Computed values

DFT-r2SCAN gives Ba3CuGa3 (C2/m) a Ba 5d partial density of states at the Fermi level per eV per Ba atom of 0.51, a Cu 3d partial density of states at the Fermi level per eV per Cu atom of 0.14, a Ga 4s partial density of states at the Fermi level per eV per Ga atom of 0.022 and a Ga 4p partial density of states at the Fermi level per eV per Ga atom of 0.65.
DFT-r2SCAN predicts that Na4P4O12·4H2O (P-1) has an elastic constant C11 of 43.6 GPa, an elastic constant C12 of 22.6 GPa, an elastic constant C13 of 18.8 GPa, an elastic constant C22 of 61.8 GPa, an elastic constant C23 of 20.5 GPa and an elastic constant C33 of 51.3 GPa.
r2SCAN+rVV10 predicts that Ra2TeF2 (I4/mmm) has an electric field gradient V_zz at Ra of 12.2 ×10²¹ V/m², a η_Q(Ra) of 0.00, an electric field gradient V_zz at Te of 3.82 ×10²¹ V/m², a η_Q(Te) of 0.00, an electric field gradient V_zz at F of 0.196 ×10²¹ V/m² and a η_Q(F) of 0.00.
DFT-r2SCAN predicts that Ca2Rh2Sn (Immm) has a spectral reflectance R(λ) at 450 nm of 48 %, a spectral reflectance R(λ) at 550 nm of 50 %, a spectral reflectance R(λ) at 633 nm of 47 % and a spectral reflectance R(λ) at 650 nm of 47 %.
r2SCAN+SOC gives Zn2InGaO5 (Cm) a r2SCAN E_g w/ SOC of 1.16 eV. In experiments on Zn2InGaO5 (P63/mmc), the band gap is 3.23 eV (powder, optical gap).
DFT-r2SCAN gives MoMn2Pt9 (P4/mmm) a 4d-projected electron count per Mo site in the occupied bands of 5.1, a Mo 4d-band center vs. E_F (occupied states) of -3.53 eV, a 3d-projected electron count per Mn site in the occupied bands of 5.5, a Mn 3d-band center vs. E_F (occupied states) of -2.93 eV, a 5d-projected electron count per Pt site in the occupied bands of 9.0 and a Pt 5d-band center vs. E_F (occupied states) of -3.65 eV.
DFT-r2SCAN predicts that YCo2Ge4 (Pnma) has a DOS at E_F of 0.29 per eV per atom.
DFT-r2SCAN predicts that Rh5ZnGa4 (P4/mmm) has a maximum ρλ over the transport axes of 23.5 ×10⁻¹⁶ Ω m².
r2SCAN+U+rVV10 predicts that TlFe2PdCl8 (C2/m) has an electric field gradient V_zz at Tl of -8.94 ×10²¹ V/m², a η_Q(Tl) of 0.10, an electric field gradient V_zz at Fe of 4.25 ×10²¹ V/m² and a η_Q(Fe) of 0.46.
DFT-r2SCAN predicts that La12Co6Ni (Im-3) has a paramagnetic Curie temperature θ_p of 208 K.
r2SCAN+rVV10 gives HgGa2Te2S2 (C2) a valence-band hole effective mass at an angle of 11° to a of 0.17 m_e, a m*_h,b of 0.81 m_e and a hole effective mass at 11° from the normal to the ab plane of 1.5 m_e.
DFT-r2SCAN gives Hf3Zr5N8 (R-3m) a lightness (L*) of 97, a color coordinate a* of -2, a color parameter b* of 7 and a C* of 8.